Simulation summary

## RbKSc2S4 in P-6m2
mBEEF results
calculated largest gap near E_F: 2.442 eV
calculated ε(lowest unoccupied) − ε(highest occupied): 2.442 eV

## trigonal MgPbSe₃Sn in P3m1, #156
HSE06 hybrid DFT results
calculated largest gap near E_F: 0.620 eV
calculated ε(lowest unoccupied) − ε(highest occupied): 0.620 eV

## monoclinic AlAs₃BGa in Cm, #8, Si_As defect (site 1 of 3), 1 of 18 replaced
HSE06 hybrid DFT results
calculated largest gap near E_F: 0.898 eV
calculated ε(lowest unoccupied) − ε(highest occupied): 0.000 eV

## trigonal CdS₇SeZn₇ in P3m1, #156, Br_Se defect, 1 of 4 replaced
HSE06 hybrid DFT results
remark: doubtful
calculated largest gap near E_F: 1.250 eV
cell spin magnetic moment: 0.500 μB
highest spin moment of any atom: 0.037 μB

## alpha-Si3N4 in P31c, Au substituting for Si (site 2 of 2), 1 in 12
rVV10 results
calculated largest gap near E_F: 1.865 eV
calculated ε(lowest unoccupied) − ε(highest occupied): 0.000 eV
experiment: undoped Si3N4 (P31c): optical gap = 5.6 eV (powder, diffuse reflectance edge)

## orthorhombic BaCuLaS₂Se in Cmcm, #63, Sᵢ⁰ defect, simulation box of 36 atoms
DD-RSH-CAM results
calculated largest gap near E_F: 2.832 eV
calculated ε(lowest unoccupied) − ε(highest occupied): 2.832 eV

## monoclinic AsCdGeP in C2, #5, Sb_Ge defect, 1 of 10 replaced
HSE06 hybrid DFT results
calculated largest gap near E_F: 0.788 eV
calculated ε(lowest unoccupied) − ε(highest occupied): 0.000 eV

## YAgSe2 in P-421m
DFT-LDA results
calculated largest gap near E_F: 0.924 eV
calculated ε(lowest unoccupied) − ε(highest occupied): 0.924 eV

## reidite (ZrSiO4) in I41/a, Pd substituting for Zr, 1 in 4
HSE06 hybrid DFT results
calculated largest gap near E_F: 2.834 eV
calculated ε(lowest unoccupied) − ε(highest occupied): 2.576 eV
experiment: undoped ZrSiO4 (body-centred tetragonal, I41/amd): band gap = 6.5 eV (approximate experimental value)

## chalcopyrite zinc silicon diarsenide, Mn_Zn defect, 1 of 10 replaced
HSE06 hybrid DFT results
calculated largest gap near E_F: 1.671 eV
calculated ε(lowest unoccupied) − ε(highest occupied): 1.671 eV
cell spin magnetic moment: 5 μB
highest spin moment of any atom: 4.451 μB
experiment: undoped ZnSiAs2 (I-42d): band gap = 1.7 eV

## In2Ga3AlAs6 in P2
HSE06 hybrid DFT results
calculated largest gap near E_F: 1.120 eV
calculated ε(lowest unoccupied) − ε(highest occupied): 1.120 eV

## orthorhombic AuO₃Sc in Cmmm, #65, Co_Au defect (site 2 of 2), 1 of 6 replaced
LC-ωPBE results
calculated largest gap near E_F: 7.984 eV
calculated ε(lowest unoccupied) − ε(highest occupied): 7.984 eV
cell spin magnetic moment: 2 μB
highest spin moment of any atom: 1.776 μB